DFT results

antimony(III) iodide in #12 by DFT-HSE06 -> calculated energy gap 2.22 eV; vs experiment: SbI3 (R-3): band gap = 2.1 eV (single crystal, 295 K, optical absorption)
Li₂Cd₃SiAs₄ in #111, start: r²SCAN by GW (G0W0 from r²SCAN) -> calculated energy gap 0.97 eV
KVMoO6 in Cm by r²SCAN+rVV10 -> calculated energy gap 3.11 eV
Cs₂TeSe₃ in #8 by DFT-HSE06 -> calculated energy gap 2.62 eV
In2AsSeBr in Pmn21 by DFT-HSE06 -> calculated energy gap 1.55 eV
KLiHgS₂ in #156 by DD-RSH-CAM with spin-orbit coupling -> calculated energy gap 2.38 eV
actinium mononitride in #225 by r²SCAN+rVV10 -> calculated energy gap 0.00 eV
CdZnSe₂ in #156, start: r²SCAN by GW (G0W0 from r²SCAN) -> calculated energy gap 1.89 eV; vs experiment: CdZnSe2 (alloy, F-43m): band gap = 2.1 eV (experimental value quoted from Adachi's 2009 compilation)